First-principles data

With PBEsol, we obtain for GeN2Zn [R3m, rhombohedral] a lattice parameter a of 3.186 angstrom, a lattice constant c of 15.76 angstrom, a mass density of 5.968 g cm⁻³, a mean NN distance of 1.880 angstrom and a minimum distance between any two atoms of 1.796 angstrom.
Calculations on CZr [I4/mmm, tetragonal] with PBEsol yield a lattice parameter a of 3.303 angstrom, a lattice constant c of 4.671 angstrom, a mass density of 6.726 g cm⁻³, a mean NN distance of 2.335 angstrom and an average bond length from Zr to its 6 closest atoms of 2.336 angstrom. Experiment gives CZr (NaCl type, Fm-3m) a density of 6.63 g/cm³ (theoretical density).
Calculations on CGeSi2 [P3m1, trigonal] with PBEsol yield a lattice parameter a of 3.409 angstrom, a lattice constant c of 5.942 angstrom, a mass density of 3.909 g cm⁻³, a mean NN distance of 2.031 angstrom and a minimum distance between any two atoms of 1.907 angstrom.
Calculations on tetragonal AuCl3Cs perovskite [I4/mmm, tetragonal] with PBEsol yield a lattice parameter a of 7.310 angstrom and a lattice constant c of 10.83 angstrom. As measured, it has a = 7.495, c = 10.88 Å (tetragonal distorted perovskite, powder X-ray diffraction).
With LDA, we obtain for a slab cut parallel to the (11-20) plane of NNb (≈9-Å-thick layer) a lattice parameter a of 2.841 angstrom, a lattice constant b of 5.059 angstrom, a mean NN distance of 2.131 angstrom and a vertical height h between the lowest and highest atoms of 7.120 angstrom.
With r2SCAN, we obtain for carbon on the nitrogen site (C_N) in wurtzite InN [P63mc, hexagonal] (5.56% C-doped) a lattice parameter a of 3.551 angstrom, a lattice constant c of 5.758 angstrom, an avg. dopant–NN distance (4 neighbors) of 2.177 angstrom and a change in average atomic volume of 0.498 %.
With PBE, we obtain for copper on the magnesium site (Cu_Mg) in ordered Mg0.5Zn0.5Se [P63mc, hexagonal] (ε_biaxial = +1.2%, strain plane (0001) in the ordered-cell basis, doping level 1/8) a lattice parameter a of 4.197 angstrom, a lattice constant c of 13.37 angstrom, an avg. dopant–NN distance (4 neighbors) of 2.463 angstrom and a change in average atomic volume of -0.597 %.
Calculations on niobium on the zirconium site (Nb_Zr) in rock-salt NZr [Fm-3m, cubic] (12.5% Nb-doped) with PBE yield a lattice parameter a of 4.573 angstrom, an avg. dopant–NN distance (6 neighbors) of 2.283 angstrom and a change in average atomic volume of -1.499 %.
With r²SCAN+D3(BJ), we obtain for lead on the gallium site (Pb_Ga) in ordered In0.75Ga0.25Se0.75S0.25 [P3m1, trigonal] (1 of 4 replaced) a lattice parameter a of 3.960 angstrom, a lattice constant c of 16.63 angstrom, an avg. dopant–NN distance (4 neighbors) of 2.834 angstrom and a change in average atomic volume of 2.452 %.
With PBEsol, we obtain for germanium on the aluminum site (Ge_Al) in AlGaInN3 [P3m1, trigonal] (1 of 4 replaced) a lattice parameter a of 3.275 angstrom, a lattice constant c of 8.111 angstrom, an avg. dopant–NN distance (4 neighbors) of 1.955 angstrom and a change in average atomic volume of 1.504 %.
Calculations on ordered Ta0.25Nb0.75SSe [P3m1, trigonal] with r²SCAN+D3(BJ) yield a lattice parameter a of 3.392 angstrom and a lattice constant c of 24.77 angstrom.
With PBE, we obtain for ordered Cs0.5Na0.5Cl [R-3m, rhombohedral] a lattice parameter a of 4.443 angstrom, a lattice constant c of 22.73 angstrom, a mass density of 2.907 g cm⁻³, a mean NN distance of 3.090 angstrom and a minimum distance between any two atoms of 2.976 angstrom.
Calculations on carbon on the nitrogen site (C_N) (next to 2 Hf and 4 Ti) in ordered Hf0.2Ti0.8N [C2/m, monoclinic] (1 of 15 replaced) with PBE yield a lattice parameter a of 10.13 angstrom, a lattice constant b of 3.063 angstrom, a lattice constant c of 7.492 angstrom, an avg. dopant–NN distance (6 neighbors) of 2.165 angstrom and a change in average atomic volume of 0.384 %.
With PBEsol, we obtain for Ga substituting for Si in FeB-type TiSi [Pnma] (1 in 16) a lattice parameter a of 6.476 angstrom, a lattice constant b of 3.622 angstrom, a lattice constant c of 4.976 angstrom, an avg. dopant–NN distance (9 neighbors) of 2.595 angstrom and a change in average atomic volume of 0.612 %.
Calculations on MnSiY [P4/nmm, tetragonal] with PBEsol yield a lattice parameter a of 3.876 angstrom, a lattice constant c of 7.082 angstrom, a mass density of 5.367 g cm⁻³, a mean NN distance of 2.564 angstrom and a minimum distance between any two atoms of 2.399 angstrom. Experimentally, it has a = 3.97, c = 7.15 Å (powder).
With PBEsol, we obtain for oxygen on the carbon site (O_C) (site 1 of 3) in C2NZr3 [P-31m, trigonal] (1 of 12 replaced) a lattice parameter a of 5.590 angstrom, a lattice constant c of 5.490 angstrom, an avg. dopant–NN distance (6 neighbors) of 2.363 angstrom and a change in average atomic volume of -0.312 %.
With r2SCAN, we obtain for P substituting for S (site 3 of 3) in 6H-ZnS [P63mc] (5.56% P) a lattice parameter a of 3.801 angstrom, a lattice constant c of 18.77 angstrom, an avg. dopant–NN distance (4 neighbors) of 2.306 angstrom and a change in average atomic volume of 0.060 %.
Calculations on a sheet of BN with PBE yield a lattice parameter a of 2.511 angstrom, a mean NN distance of 1.450 angstrom, a vertical height h between the lowest and highest atoms of 0.000 angstrom and an average bond length from B to its 3 closest atoms of 1.450 angstrom.
Calculations on Ge3SiO8 [P2/m] with PBEsol yield a lattice parameter a of 4.374 angstrom, a lattice constant b of 2.844 angstrom, a lattice constant c of 8.771 angstrom, a mass density of 5.691 g cm⁻³, a mean NN distance of 1.846 angstrom and a lattice parameter β (conventional cell) of 90.32 °.
Calculations on oxygen on the nitrogen site (O_N) (site 1 of 3) in Al4N3P [Pm, monoclinic] (ε_biaxial = +1.5%, strain plane (001) in the ordered-cell basis, doping level 1/12) with PBE yield a lattice parameter a of 5.407 angstrom, a lattice constant b of 3.349 angstrom, a lattice constant c of 5.770 angstrom, an avg. dopant–NN distance (4 neighbors) of 2.046 angstrom and a change in average atomic volume of 0.660 %.
Calculations on SeTi [Pnma, orthorhombic] with PBE yield a lattice parameter a of 6.476 angstrom, a lattice constant b of 3.471 angstrom, a lattice constant c of 6.267 angstrom, a mass density of 5.979 g cm⁻³, a mean NN distance of 2.541 angstrom and a minimum distance between any two atoms of 2.541 angstrom. In the lab, it shows a = 6.462, b = 3.494, c = 6.222 Å (diffraction, on the paper's own axes).
With PBEsol, we obtain for an ultrathin sheet of ordered In0.5Ga0.5Se a lattice parameter a of 3.875 angstrom, a lattice constant b of 10.49 angstrom, a mean NN distance of 2.553 angstrom, a vertical height h between the lowest and highest atoms of 3.438 angstrom and an average bond length from Ga to its 4 closest atoms of 2.520 angstrom.
Calculations on lithium on the magnesium site (Li_Mg) in ordered Mg0.5Zn0.5O [R-3m, rhombohedral] (1 of 7 replaced) with PBEsol yield a lattice parameter a of 2.998 angstrom, a lattice constant c of 14.59 angstrom, an avg. dopant–NN distance (6 neighbors) of 2.157 angstrom and a change in average atomic volume of -0.780 %.
Calculations on chromium on the molybdenum site (Cr_Mo) (site 3 of 4) in ordered MoS1.75Se0.25 [Pm, monoclinic] (1 of 8 replaced) with PBE+D3(BJ) (remark: doubtful) yield a lattice parameter a of 5.453 angstrom, a lattice constant b of 3.150 angstrom, a lattice constant c of 12.16 angstrom, an avg. dopant–NN distance (6 neighbors) of 2.323 angstrom and a change in average atomic volume of -1.117 %.